Compound & Space group & System & expt. & Theory & Remark & Result \\
\hline
W$_5$Al$_4$ & I4/mmm & - & - & MACE-MPA-0 (machine-learned potential) & doubtful: the cell is unstable against strain in DFT & stiffness matrix element C11 217.9 GPa; stiffness matrix element C12 258.9 GPa; stiffness matrix element C13 188.4 GPa; stiffness matrix element C33 312.3 GPa; stiffness matrix element C44 97.49 GPa \\
Ni$_2$Co$_3$Fe$_2$ & R3m & - & - & DFT-r2SCAN & - & atomic volume 11.0 Å³/atom \\
ordered LaGe$_{0.25}$Si$_{0.75}$ & Pmm2 & (001) plane strained biaxially by -1.5% & - & DFT-r2SCAN & - & N(E) within ~0.2 eV of E$_F$ 0.844 states/eV per atom; strain energy E$_s$ 5.155 meV per atom; average in-plane stress (σ$_{xx}$ + σ$_{yy}$)/2 (tensile > 0) -2.189 GPa \\
Cr$_2$Nb$_2$TaN$_5$ & Imm2 & at p = 15 GPa & - & HISS & - & net magnetization 0.47 μ_B/atom \\
ordered Hf$_{0.2}$Ti$_{0.8}$N & I4/mmm & - & - & DFT-PBEsol & - & compression modulus 289 GPa \\
Heusler GaRu$_2$Ti & - & - & - & AM05+SOC & - & N(E) within ~0.2 eV of E$_F$ 0.890 states/eV per atom \\
NbHfSi$_4$C$_6$ & Cm & - & - & DFT-r2SCAN & - & N(E) within ~0.4 eV of E$_F$ 0.298 states/eV per atom \\
WSbBi & I4/mmm & -0.8% uniaxial strain along [001] & - & r2SCAN+rVV10 & - & atomic volume 25.5 Å³/atom \\
C$_6$H$_6$N$_2$O$_4$S & Cc & at p = 4.5 GPa & C6H6N2O4S (Cc) at ambient pressure: volume = 10.65 Å³/atom (291 K, diffraction) & r2SCAN+D3(BJ) & - & atomic volume 8.5 Å³/atom \\
TeBiCl & P3m1 & - & TeBiCl (P63mc): formation enthalpy = -165 kJ/mol (give or take 0.023, at 298 K, from vapour pressures) & MACE-MPA-0+D3(BJ) (machine-learned potential) & - & formation energy -0.70 eV/atom \\
DyCoAl$_{2}$ & Cmcm, orthorhombic & - & - & MACE-MPA-0 (machine-learned potential) & - & VRH shear modulus G 50.53 GPa; isotropic Young's modulus in the Voigt–Reuss–Hill (VRH) scheme 125.9 GPa; isotropic Poisson ratio (VRH) 0.245; isotropic aggregate V$_P$ 4.793 km/s; transverse sound velocity v$_t$ of the polycrystalline aggregate 2.784 km/s; elastic Debye temperature θ$_D$ 354.0 K \\
Pd$_6$Fe$_2$V & Fmmm & uniaxial strain ε = -3% along [001] & - & PET-OMat-S (machine-learned potential) & - & strain energy E$_s$ 4.421 meV per atom; uniaxial stress (+ tensile, − compressive) -3.180 GPa \\
SrCaO2 & P-3m1 & - & - & DFT-r2SCAN & - & direction-averaged hole mass m$_h$ (harmonic mean) 0.873 m0 \\
Ni$_4$PtRh$_5$ & P3m1 & uniaxial strain ε = -2.4% along [0001] & - & DFT-HSE06 & doubtful: the cells may be in different spin or electronic states, so their differences needn't come from the stated change & net magnetization 0.84 μ_B/atom \\
HgPt$_4$Sc$_5$ & P4/mmm & - & - & MACE-MPA-0 (machine-learned potential) & - & compression modulus 112 GPa \\
ZnCu$_2$Sc$_3$ & P4/mmm & - & - & DFT-PBEsol & without LO-TO splitting & top zone-centre optical mode 234 cm⁻¹ \\
BaO$_6$ & C2/c & - & - & DFT-r2SCAN & - & atomic volume 15.1 Å³/atom \\
V$_2$NbZrGe$_2$ & P4mm & - & - & DFT-r2SCAN & - & unit-cell edge length a 3.648 angstrom; unit-cell edge length c 7.235 angstrom; density ρ 7.436 g/cc; average nearest-neighbor distance 2.620 angstrom \\
FeIr4Zn2Sn & P4/mmm & - & - & DFT (LDA) & - & M$_{orb}$ for the most magnetic atomic species 0.080 μ_B; isotropic Poisson ratio (VRH) 0.338; isotropic aggregate V$_P$ 4.855 km/s; transverse sound velocity v$_t$ of the polycrystalline aggregate 2.401 km/s; elastic Debye temperature θ$_D$ 334.3 K \\
C$_4$H$_{12}$Br$_4$FeP & F$\bar{4}$3m & at p = 1 GPa & - & r2SCAN+D3(BJ) & - & net magnetization 0.23 μ_B/atom \\
HfNi4Li & F-43m & - & - & DFT-PBEsol & without LO-TO splitting & top zone-centre optical mode 393 cm⁻¹ \\
MnZr$_3$Sc$_3$Sb$_2$ & P$\bar{6}$2m & at p = 3 GPa & - & DFT-PBEsol & - & net magnetization 0.01 μ_B/atom \\
AuMgSrSi$_2$ & I$\bar{4}$m2 & - & - & DFT (LDA) & - & N(E) within ~0.2 eV of E$_F$ 0.236 states/eV per atom \\
SnNbTi$_2$ & P4$_2$/mmc & - & - & PET-OMat-S (machine-learned potential) & doubtful: the cell is unstable against strain in DFT & compression modulus 120 GPa \\